DFT results

| Formula | Symmetry | Case | Method | Result | expt. |
|---|---|---|---|---|---|
| Pd2YSi | #62 | (301) slab | DFT-r2SCAN | work function 4.03 eV | - |
| RhBaSb2 | #63 | - | DFT-r2SCAN | net moment 0.00 μB per atom | - |
| B-Ta2O5 | - | - | r2SCAN+rVV10 | volume 11.8 Å³ per atom | Ta2O5 (Pmmm): volume 12.73 Å³/atom (diffraction) |
| In4Pt4Y | #194 | (0001) slab, slab: large | DFT-r2SCAN | adsorption energy of H by r2SCAN -0.19 eV; adsorption energy of CO by r2SCAN -0.885 eV; adsorption energy of H less that of CO by r2SCAN 0.69 eV | - |
| CdI2-type HfTe2 | - | (0001) slab | RPBE | adsorption energy of H by RPBE 1.10 eV; adsorption energy of N by RPBE 0.63 eV; adsorption energy of H less that of N by RPBE 0.472 eV | - |
| V24Sr11RaO72 | #6 | - | DFT-r2SCAN | volume 12.6 Å³ per atom | - |
| RuRh5 | Cmmm | - | DFT-r2SCAN | volume 13.7 Å³ per atom | - |
| vacancy-ordered double perovskite Rb2HfCl6 | Fm-3m | - | DFT-HSE06 | calculated band gap 5.41 eV | - |
| In2Te5 | #63 | NM calculation | r2SCAN+rVV10 | calculated band gap 0.00 eV | - |
| GaNiLi2 | #216 | (110) slab, NM calculation | DFT-r2SCAN | surface energy 1.04 J/m² | - |
| Ce3Bi2S | Immm | (010) surface | DFT-r2SCAN | surface energy 0.52 J/m² | - |
| Ti3Si | #86 | - | DFT-r2SCAN | density 4.35 g/cm³; energy above competing phases 8 meV/atom; cohesive energy 5.21 eV/atom; states at Fermi level 0.69 per eV per atom | - |
| AlGa2Fe6 | #12 | - | DFT-r2SCAN | net moment 1.69 μB per atom | - |
| alpha-ZnP2O6 | #15 | - | r2SCAN+rVV10 | shear modulus 49 GPa; Young's modulus 124 GPa | - |
| CuNbSi | #62 | (210) slab, slab: large | RPBE | adsorption energy of O by RPBE -1.057 eV | - |
| PtZr2Si2 | #12 | (001) slab | DFT-r2SCAN | work function 4.66 eV | - |